Simulation summary

MACE-MPA-0 (machine-learned potential) gives BaSnBi$_2$ [Cmcm, #63] (biaxially strained by +1% in the (100) plane) a volume of 36.2 Å³ per atom. PET-OMat-S+D3(BJ) (machine-learned potential) predicts that C$_6$Cl$_2$N$_2$S$_4$ [P2$_1$/c, #14] (biaxially strained by -1.2% in the (001) plane) has a volume of 16.2 Å³ per atom. Measurements on unstrained C6Cl2N2S4 (P21/c) find a volume of 16.90 Å³/atom (293 K, diffraction). DFT-PBEsol predicts that In$_4$BN$_2$As$_3$ [R3m, #160] has a volume of 19.8 Å³ per atom. HSEsol+SOC predicts that Lu$_3$C$_2$ [P-3m1, #164] has a volume of 19.0 Å³ per atom. DFT-PBEsol gives HfRuRhIn [P4$_2$/mmc, #131] a volume of 16.2 Å³ per atom. PET-MAD-S 1.6 (machine-learned potential) gives Ti$_3$C$_2$Si [P6$_3$/mmc, #194] (biaxially strained by +1% in the (10-10) plane) a volume of 12.2 Å³ per atom. In the lab, unstrained Ti3C2Si (P63/mmc) shows a volume of 11.89 Å³/atom (diffraction). rev-vdW-DF2 gives SnTe$_2$ [P6$_3$mc, #186] a volume of 31.4 Å³ per atom. GAM gives SrAuCu$_4$ [P-6m2, #187] a volume of 18.7 Å³ per atom. PET-OMat-S (machine-learned potential) gives CuFeP2 [P21/m] a volume of 12.6 Å³ per atom. DFT (LDA) gives BaIn6Sn2 [P4/mmm] a volume of 27.7 Å³ per atom. r2SCAN+D3(BJ) predicts that C$_2$H$_7$ClN$_4$O$_4$S [P-1, #2] has a volume of 10.3 Å³ per atom. In the lab, it shows a volume of 11.04 Å³/atom (295 K, diffraction). WC gives VFe2Al [P4/mmm] a volume of 11.4 Å³ per atom. DFT-PBEsol gives Sr$_2$LuBiO$_6$ [C2/m, #12] a volume of 14.5 Å³ per atom. DFT-r2SCAN gives Rh$_5$PtNi$_4$ [P3m1, #156] (under uniaxial strain of -3.6% in the [0001] direction) (remark: doubtful) a volume of 12.8 Å³ per atom. DFT-HSE06 predicts that Mg$_6$Si$_2$NF [Fm-3m, #225] (biaxially strained by -1.6% in the (111) plane) has a volume of 15.1 Å³ per atom. DFT-r2SCAN predicts that LaCoPb [P4/nmm] (remark: doubtful) has a volume of 26.0 Å³ per atom. MEAM (force field) gives TiCo$_7$ [P-6m2, #187] (biaxially strained by +0.75% in the (0001) plane) a volume of 11.5 Å³ per atom. DFT-PBEsol predicts that ZnTiP2O8 [C2/m] has a volume of 11.4 Å³ per atom. DFT-r2SCAN predicts that KNa$_2$YCl$_6$ [R3, #146] (biaxially strained by +3% in the (0001) plane) has a volume of 28.8 Å³ per atom. DFT-PBEsol gives Cd$_2$BiPO$_6$ [Cmc2$_1$, #36] a volume of 13.4 Å³ per atom. DFT-r2SCAN gives In$_8$Pb$_2$AsP$_3$ [Pm, #6] a volume of 25.1 Å³ per atom. GAM predicts that Ir$_2$NiSi$_2$ [P3m1, #156] has a volume of 14.9 Å³ per atom. EAM (force field) gives WPd$_4$ [I4/m, #87] a volume of 15.6 Å³ per atom. DFT-PBEsol gives SrAu$_4$In$_2$ [I4/mmm, #139] a volume of 20.9 Å³ per atom. DFT (LDA) predicts that CaAl$_2$Te$_4$ [P-42m, #111] has a volume of 34.6 Å³ per atom. r2SCAN+D4 gives Cs$_2$H$_2$SSe [P-1, #2] (under an applied pressure of 1.5 GPa) a volume of 26.0 Å³ per atom. SCAN gives K2TiBr4I2 [C2/m] a volume of 34.4 Å³ per atom. PET-OMat-S (machine-learned potential) predicts that LiScSe$_2$ [P3m1, #156] has a volume of 22.8 Å³ per atom. PET-OMat-S (machine-learned potential) predicts that β1-K2ThF6 has a volume of 16.6 Å³ per atom. DFT-r2SCAN gives hexagonal La$_2$O$_2$S (under uniaxial strain of -2% in the [1-100] direction) a volume of 19.7 Å³ per atom. Measurements on unstrained La2O2S (P-3m1) find a volume of 19.70 Å³/atom (diffraction). DFT (LDA) gives Ti$_2$CoAl$_5$ [P4/mmm, #123] (under an applied pressure of 4.5 GPa) (remark: doubtful) a volume of 13.7 Å³ per atom. DFT-r2SCAN gives CuAu-I ordered InGaAs$_2$ a volume of 25.5 Å³ per atom.